Simulation summary

kappa-Hf9Mo4Si was studied in r2SCAN, where its bulk modulus B equals 145 GPa.
K2Cd2O3 [P21/c] was studied in r2SCAN, where its bulk modulus B equals 54 GPa.
Within r2SCAN, Pd4Pt5Cu [P4/mmm] is found to have a bulk modulus B of 223 GPa.
Within r2SCAN, Y4ScAg3 [Pmmm] is found to have a bulk modulus B of 61 GPa.
Within r2SCAN, Ag7Zn2 [P-62m] is found to have a bulk modulus B of 103 GPa.
Cd2SnGeP4 [I-4] was studied in r2SCAN, where its bulk modulus B equals 69 GPa.
Within r2SCAN+U, TiV3Sb2(PO4)6 [P1] is found to have a bulk modulus B of 83 GPa.
Within r2SCAN+rVV10, CsLuS2 [P63/mmc] is found to have a bulk modulus B of 50 GPa.
Mn2TaGa [P4/mmm] was studied in r2SCAN, where its bulk modulus B equals 135 GPa.
CaLaAuSi3 [Fmmm] was studied in r2SCAN, where its bulk modulus B equals 87 GPa.
Within r2SCAN, trigonal barium silicide is found to have a bulk modulus B of 55 GPa. As measured, BaSi2 (Pnma) has a bulk modulus of 27.9 GPa.
Within r2SCAN, Ba5Mg4Ag4 [I4/m] is found to have a bulk modulus B of 25 GPa.
Ag4AuGa [Amm2] was studied in r2SCAN, where its bulk modulus B equals 107 GPa.
Within r2SCAN, BiZrO4 [P-1] is found to have a bulk modulus B of 116 GPa.
Within r2SCAN, TiRh2Al3 [P4/mmm] is found to have a bulk modulus B of 163 GPa.
Y10RhCd3 [P63/mmc] was studied in r2SCAN, where its bulk modulus B equals 54 GPa.